Calculated properties

Task: estimate the LC-ωPBE+SOC result for ordered CuIn0.5Ga0.5O2 in C2/m.
Answer: calculated band gap 7.37 eV

Q: What does DFT-r2SCAN give for NaCu4P3 in R-3m?
A: The density is 4.826 g/cm³, the mean distance to the nearest neighbour is 2.358 Å, the lattice constant a is 3.818 Å, the lattice constant c is 30.25 Å and the mean distance from the Na site to its 6 nearest neighbours is 2.968 Å.

Q: What does DFT-PBEsol give for Cs2YbCl4 in I4/mmm (at 4.5 GPa) (remark: without LO-TO splitting)?
A: The highest zone-center phonon frequency is 331 cm⁻¹.

Task: estimate the SevenNet-0 (machine-learned potential) result for PrMnSi in P4/nmm (remark: doubtful: it relaxed to a cell whose proportions differ from the given one's by over 8%).
Answer: volume 20.5 Å³ per atom

Q: What does AM05 give for InGa2Sb3 in Imm2 (remark: without LO-TO splitting)?
A: The highest zone-center phonon frequency is 217 cm⁻¹.

Q: What does mBEEF give for MgCdS2 in P-4m2 (-1.2% biaxial strain in the (001) plane)?
A: The volume is 23.9 Å³ per atom.

Task: estimate the BEEF-vdW result for Y2Zn6Mg in P-3m1 (remark: doubtful: it includes the strain energy of another functional's geometry).
Answer: formation energy -0.27 eV per atom

Task: estimate the r²SCAN+SOC result for IrGe in R-3m.
Answer: volume 16.7 Å³ per atom
When IrGe (Pnma) is measured, the volume is 15.37 Å³/atom (diffraction).

Q: What does HSE12+SOC give for La2YGa in P4/mmm (on the lattice of La2YSn)?
A: The calculated band gap is 0.00 eV.

Q: What does PET-MAD-S 1.6 (machine-learned potential) give for Ba2SrAs2 in P-3m1?
A: The formation energy is -1.32 eV per atom.

Task: estimate the DFT-PBEsol result for Pb2CdS3 in Immm.
Answer: lowest optical phonon at the zone centre (negative if imaginary) -33.33 cm⁻¹

Q: What does DFT-r2SCAN give for Nb3CuAu2Zn6 in Cmmm?
A: The volume is 15.3 Å³ per atom.

Q: What does DFT-HSE06 give for CsLiNiF6 in P312?
A: The density is 3.470 g/cm³, the mean distance to the nearest neighbour is 1.935 Å, the lattice constant a is 5.153 Å, the lattice constant c is 6.504 Å and the mean distance from the Ni site to its 6 nearest neighbours is 1.771 Å.

Q: What does DFT-HSE06 give for HfMoZrCN2 in Cmcm (at 4 GPa)?
A: The calculated band gap is 0.00 eV.

Q: What does TM give for delafossite PdCoO2 in R-3m?
A: The density of states within about 0.2 eV of the Fermi level is 0.152 states/eV per atom and the mean Fermi velocity is 5.537 10⁵ m/s.

Task: estimate the DFT-r2SCAN result for Zr4AuInN2 in P-6m2.
Answer: volume 17.0 Å³ per atom

Q: What does PBEsol+U+SOC give for YZrTi2P2 in I4mm?
A: The density of states within about 0.2 eV of the Fermi level is 0.754 states/eV per atom.

Task: estimate the PET-OMat-S (machine-learned potential) result for SrMgZnGa2 in I-4m2 (at 4 GPa).
Answer: volume 20.8 Å³ per atom

Q: What does r²SCAN+D3(BJ) give for PtV2S4Se2 in C2/m?
A: The lowest optical phonon at the zone centre (negative if imaginary) is 77.93 cm⁻¹.

Q: What does DFT-PBEsol give for BeZn3S2Se2 in Amm2?
A: The static dielectric constant is 9.2.

Q: What does DFT-PBEsol give for CdRh2Al in Fm-3m?
A: The elastic constant C44 is 82.26 GPa, the Poisson's ratio (Hill average) is 0.332, the longitudinal speed of sound in a polycrystal is 5.371 km/s, the transverse speed of sound in a polycrystal is 2.692 km/s and the elastic Debye temperature is 367.9 K.

Q: What does SevenNet-0 (machine-learned potential) give for Mg2Cd2Zn2Te5S in C2?
A: The lowest optical phonon at the zone centre (negative if imaginary) is 37.94 cm⁻¹.

Task: estimate the DFT-r2SCAN result for D022 TaPd3 (+3.6% uniaxial strain along [100], other dimensions held) (remark: without LO-TO splitting).
Answer: highest zone-center phonon frequency 196 cm⁻¹

Q: What does DFT-PBEsol give for ScNi2Si2 in I4/mmm?
A: The formation energy is -0.86 eV per atom.